DFT results

[r²SCAN+SOC] InSnF₅ (space group Immm), biaxially strained by +1.5% in the (001) plane, cell otherwise fixed: strain-induced change in total energy = 2.796 meV/atom, direction-averaged in-plane stress σip (positive for tension) = 1.386 GPa
[r²SCAN+D3(BJ)] Sr₂AsPS₆ (space group R3): E_f = -1.19 eV per atom
[ωB97X] ilmenite-type magnesium metagermanate, uniaxial [0001] strain of +0.5%: calculated smallest valence-to-conduction band gap at the same k-point = 11.18 eV [experimental value: unstrained MgGeO3 (Pbca): optical gap 5.68 eV (polycrystal, 295 K, diffuse reflectance)]
[HSE06] Hg₂AgAlTe₄ (space group I4̄2m): calculated bandgap energy = 0.91 eV
[LDA] Na2LiMoF6 (space group Fm-3m) (remark: without LO-TO splitting): highest Γ-point phonon frequency = 619 1/cm
[PET-MAD-S 1.6 (machine-learned potential)] Na3Ba2CaP2Bi (space group Amm2): lowest zone-centre optic mode frequency (negative when imaginary) = 62.03 1/cm
[PBEsol] L12 Co₃Pt: cell volume per atom = 11.7 A^3/atom
[AM05] ZnSiSb₂ (space group Pna2₁): calculated bandgap energy = 0.39 eV
[MACE-MPA-0 (machine-learned potential)] Hf₂TiMnAl₃ (space group P6mm): lowest zone-centre optic mode frequency (negative when imaginary) = 97.09 1/cm
[MGGAC] ZrTi₂AgN (space group P4/mmm), uniaxial [110] strain of +1%: mean density of states in a window of roughly ±0.2 eV centred on EF = 0.775 states/eV per atom
[PBEsol] RbCdClBr₂ (space group P2₁/m): Debye temperature (elastic) = 140.3 K
[PET-OMAD-S (machine-learned potential)] GaAl₂B₂N₅ (space group Imm2): lowest zone-centre optic mode frequency (negative when imaginary) = 150.8 1/cm, Tr(κL)/3 at 300 K = 73.45 W/m-K, mean phonon thermal conductivity κph at 300 K, excluding phonon-isotope scattering = 76.72 W/m-K